Within DFT-PBEsol, PrTiGe [P4/nmm] (+2.4% biaxial strain in the (100) plane) is found to have a lattice constant c of 7.937 Å, a crystallographic density Dx of 6.776 g/cc, an average nearest-neighbor distance of 2.796 Å, a d_min(Ti–first shell) of 2.682 Å, a d_max from Ti to its first coordination shell of 2.845 Å and a lattice strain perpendicular to the (100) planes of -3.681 %. When unstrained PrTiGe (P4/nmm) is measured, a = 4.117, c = 7.872 Å (diffraction).
Within DFT (r2SCAN), Ti₂Te₃ [R3̄] (biaxial ε∥ = -3%, (101̄0) plane) is found to have a lattice constant c of 18.44 Å, a crystallographic density Dx of 6.529 g/cc, an average nearest-neighbor distance of 2.744 Å, a d_min(Ti–first shell) of 2.730 Å, a d_max from Ti to its first coordination shell of 2.953 Å and a lattice strain perpendicular to the (101̄0) planes of 2.062 %.